- Sn2YKO6 (space group No. 123): r²SCAN volume 13.0 Å³/atom
- TiSc2BaO6 (space group No. 155): MACE-MPA-0 (machine-learned potential) volume 13.7 Å³/atom
- Cu3PS4 (space group No. 26): GGA-PBEsol volume 17.5 Å³/atom; vs experiment: Cu3PS4 (Pmn21): volume 17.52 Å³/atom (diffraction)
- 2H-SnS2 (space group No. 164), (0001) in-plane biaxial strain of -2.4%: revPBE+D3(BJ) volume 20.9 Å³/atom
- RuCoSnAl (space group P4mm), +2% biaxial strain in the (001) plane: GGA-PBEsol volume 14.3 Å³/atom
- PtTe (space group No. 166): PBE+D3(BJ) volume 22.3 Å³/atom; vs experiment: volume 22.65 Å³/atom (diffraction)
- AuTeI (space group No. 14): PBE+D3(BJ) volume 31.6 Å³/atom; vs experiment: volume 32.36 Å³/atom (diffraction)
- zinc-blende CdS (space group No. 216): DFT-LDA volume 23.7 Å³/atom; vs experiment: volume 24.81 Å³/atom (diffraction)